Calculations on Ti₂MoAl₅ (space group P4/mmm) with LDA yield a density of states within about 0.4 eV of the Fermi level of 0.744 states/eV per atom.
Calculations on a freestanding sheet of SiBiTe₃ (space group P3̄1m) (2-layer stack) with LDA yield an electron affinity of 4.15 eV.
Calculations on KNa2AsO4 (space group I-42m) with HSE06 yield a computed band gap of 5.50 eV.
Calculations on the (1 1 0) face of titanium monoselenide (TiSe) (space group Pnma) (film thickness 4.5 Å) with r2SCAN+SOC yield a work function of 4.03 eV.
With rev-vdW-DF2, we obtain for a thin (001)-oriented layer of LaIr₄Ge₆ (~9 Å thick, indexed on the ordered crystal's axes, outermost Ge replaced by Pb) a computed band gap of 0.00 eV.
With r2SCAN, we obtain for Ag₂GeS₃ (space group Cmc2₁) a lattice constant a of 11.82 Å, a lattice constant b of 7.041 Å and a lattice constant c of 6.449 Å. As measured, it has a = 11.788, b = 7.075, c = 6.343 Å (300 K, synchrotron powder XRD, on the paper's own axes).
With rev-vdW-DF2, we obtain for the point defect Co_Cu in copper metasilicate (CuSiO₃) (space group P2₁/m) (1 of 6 replaced) (remark: not the ground state) a net spin moment of the cell of 6 μB and a largest spin moment on one atom of 1.270 μB.
With HSE06+D3, we obtain for a sheet of Tl2O2ClBr (space group Pmm2) (2 layers) (remark: doubtful) an electron affinity of 6.52 eV.
Calculations on the (101̄0) face of europium (Eu) (space group P6₃/mmc) (film thickness 9.9 Å) with PBEsol yield a density of states within about 0.2 eV of the Fermi level of 2.036 states/eV per atom, a spin polarisation near the Fermi level of 48.15 % and a largest spin moment on one atom of 7.380 μB.
Calculations on MgAg6Bi (space group P-6m2) with LDA yield a density of states within about 0.4 eV of the Fermi level of 0.336 states/eV per atom.
With HSE06, we obtain for a freestanding sheet of CoSI (space group C2/m) (2-layer stack) a computed smallest direct gap of 1.757 eV.
Calculations on Hf₂ZrIn₃(0 1 0) (space group Cmmm) (film thickness 6.6 Å) with WC yield a density of states within about 0.2 eV of the Fermi level of 1.084 states/eV per atom.